compound, symmetry, system, functional, atomic volume [A^3/atom], experiment
molybdenum sesquisulfide, No. 42, -, rev-vdW-DF2, 19.5, Mo2S3 (P21/m): volume = 16.48 Å³/atom (diffraction)
Ag13Au3Te6S2, No. 155, spin-restricted, r²SCAN+rVV10, 22.2, -
ScMoO4F, No. 62, -, DFT-HSE06, 18.5, -
AuCrTiMoO6, No. 14, -, r²SCAN+U, 12.0, -
RuIrSe4, No. 62, -, r²SCAN+rVV10, 19.1, -
silver indium sulfide, No. 186, -, DFT-r2SCAN, 21.7, AgInS2 (R-3m): volume = 19.76 Å³/atom (diffraction)
Sr2Cu3Co2N3, P4mm, -, DFT-r2SCAN, 15.9, -
Hf4Zr3GeO16, I-4m2, -, DFT-HSE06, 10.9, -
BiInNbTe5, No. 186, -, r²SCAN+rVV10, 31.5, -
V2NiH6, P21/m, -, DFT-r2SCAN, 6.6, -
TaRh3Ge3, No. 62, -, DFT-r2SCAN, 15.4, -
GaHfF7, No. 4, -, r²SCAN+rVV10, 12.0, -
SrCrCoPdP3, No. 36, -, DFT-r2SCAN, 17.3, -
Sr2LaCoO5, Pmma, -, r²SCAN+U, 14.1, -
FeGa2Te5, P21/c, -, r²SCAN+rVV10, 29.9, -
BeBPSO8, P2, -, DFT-r2SCAN, 11.0, -